Calculated properties

Within PBEsol, Ti₃Co₂NiSi₃ (No. 38) (+3% uniaxial strain along [100]) is found to have a longest distance from Ti to its first shell of neighbours of 3.066 Å and a mean transverse strain of -0.909 %.
Within r2SCAN, Ta (No. 139) is found to have a volume of 18.4 Å³ per atom. Experimentally, Ta (P-421m) has a volume of 18.44 Å³/atom (295 K, diffraction).
Within PBEsol, a free-standing 2D crystal of Bi₂InSbSe₆ is found to have an electron effective mass of 0.15 electron masses.
3C-SiC (No. 216) (-2.4% uniaxial strain along [001]) was studied in GFN1-xTB (tight binding), where its hole mass (harmonic mean over directions) equals 0.832 m_e, its energy relative to the unstrained cell equals 4.944 meV/atom and its uniaxial stress, positive in tension equals -5.752 GPa. Experimentally, unstrained SiC (3C, F-43m) has a hole mass of 0.45 m_e.
Within MACE-MPA-0 (machine-learned potential), chalcopyrite CuAlS₂ (+1.5% uniaxial strain along [100]) is found to have a volume of 18.9 Å³ per atom. Measurements on unstrained CuAlS2 (I-42d) find a volume of 18.38 Å³/atom (diffraction).
Within PBE, Ge7Si3 (R3m) (+0.5% biaxial strain in the (11-20) plane) is found to have a computed smallest direct gap of 0.334 eV.
ordered GaP₀.₅Sb₀.₅ (No. 160) (at 8 GPa) was studied in LDA (remark: without LO-TO splitting), where its highest zone-center phonon equals 396 cm⁻¹.
ordered Na₀.₅Li₀.₅AsSe₂ (No. 8) (+2% uniaxial strain along [010]) was studied in PBEsol, where its electron effective mass equals 0.14 electron masses.